First-principles data

hexagonal lanthanum sesquioxide (#164) by GGA-PBEsol => a-axis lattice constant 3.906 Å, c 6.040 Å [measured: a = 3.94, c = 6.14 Å (D5_2 type)]
α-potassium lutetium double tungstate by rVV10 => a-axis lattice constant 10.767 Å, unit-cell edge length b 10.341 Å, c 7.564 Å, lattice parameter β 130.94 deg [measured: a = 10.576, b = 10.214, c = 7.487 Å (single crystal, single-crystal X-ray diffraction, on the paper's own axes)]
rock-salt YS (Fm-3m) by MS2 => a-axis lattice constant 5.512 Å [measured: a = 5.466 Å]
CuLa3GeSe7 (#173) by DFT-LDA => a-axis lattice constant 10.535 Å, c 6.026 Å [measured: a = 10.725 Å (hexagonal)]
Ca(OH)2 (calcium dihydroxide) (#164) by GGA-PBEsol => a-axis lattice constant 3.561 Å, c 4.766 Å [measured: a = 3.593 Å (portlandite, cadmium iodide type)]
kagome Sn2Fe3 by optB86b-vdW => a-axis lattice constant 5.286 Å, c 19.587 Å [measured: a = 5.344, c = 19.845 Å (rhombohedral)]
CrOCl (chromium(III) oxide chloride) (#59) by optB86b-vdW => a-axis lattice constant 3.162 Å, unit-cell edge length b 3.858 Å, c 7.736 Å [measured: a = 3.179 Å (on the paper's own axes)]
GaTb4SbS9 (#41) by vdW-DF-cx => a-axis lattice constant 13.433 Å, unit-cell edge length b 13.704 Å, c 13.928 Å [measured: a = 13.53, b = 13.85, c = 14.05 Å (293 K, diffraction, on the paper's own axes)]
Mn2SrAs2 (#164) by revPBE => a-axis lattice constant 4.288 Å, c 7.334 Å [measured: a = 4.296, c = 7.3 Å (trigonal CaAl2Si2-type, 300 K, hexagonal setting, powder XRD Rietveld)]
zinc-blende indium monoantimonide (#216) by PBE0 => a-axis lattice constant 6.538 Å [measured: a = 6.479 Å (sphalerite, 298 K)]
L12 Rh3Ta by SCAN => a-axis lattice constant 3.845 Å [measured: a = 3.86 Å]
Mn2CaO4 marokite by DFT-LDA => a-axis lattice constant 3.105 Å, unit-cell edge length b 9.608 Å, c 9.498 Å [measured: a = 3.127, b = 9.899, c = 9.627 Å (2 K, diffraction, on the paper's own axes)]
half-Heusler TiPtSn (F-43m) by PBE+D3 => a-axis lattice constant 6.162 Å [measured: a = 6.16 Å (diffraction)]
Sn7Ru3 (#229) by PBE+D3 => a-axis lattice constant 9.369 Å [measured: a = 9.35 Å (D8f)]
zircon-type holmium(III) phosphate by HSE06+D3 => a-axis lattice constant 6.818 Å, c 5.965 Å [measured: a = 6.882, c = 6.025 Å (tetragonal)]
Al20Ti2La (#227) by rev-vdW-DF2 => a-axis lattice constant 14.722 Å [measured: a = 14.771 Å (298 K, diffraction)]
tetragonal scheelite BiVO4 (I41/a) by DFT-LDA => a-axis lattice constant 5.063 Å, c 11.433 Å [measured: a = 5.147, c = 11.722 Å (tetragonal scheelite type)]
HfAu2 (I4/mmm) by GGA-PBE => a-axis lattice constant 3.576 Å, c 8.780 Å [measured: a = 3.52 Å (MoSi2 type)]
cubic cadmium(II) telluride by BEEF-vdW => a-axis lattice constant 6.678 Å [measured: a = 6.46 Å (diamond-like)]
InSmBa2Te5 (#36) by optB88-vdW => a-axis lattice constant 4.591 Å, unit-cell edge length b 20.391 Å, c 14.220 Å [measured: a = 4.535, b = 20.151, c = 14.086 Å (153 K, diffraction, on the paper's own axes)]
geikielite (MgTiO3) (R-3) by optB88-vdW => a-axis lattice constant 5.077 Å, c 13.947 Å [measured: a = 5.054, c = 13.898 Å (geikielite, ilmenite type, 299 K, X-ray diffraction)]
AlNb2C MAX phase (#194) by r2SCAN+D4 => a-axis lattice constant 3.097 Å, c 13.924 Å [measured: a = 3.107, c = 13.888 Å (polycrystal, aluminium-poor samples)]
Pd2ZrIn (Fm-3m) by r2SCAN+D4 => a-axis lattice constant 6.565 Å [measured: a = 6.536 Å (L2_1 Heusler, polycrystal, powder XRD)]
Rb2CO3 (dirubidium carbonate) (#14) by B3LYP => a-axis lattice constant 5.972 Å, unit-cell edge length b 10.164 Å, c 7.703 Å, lattice parameter β 94.56 deg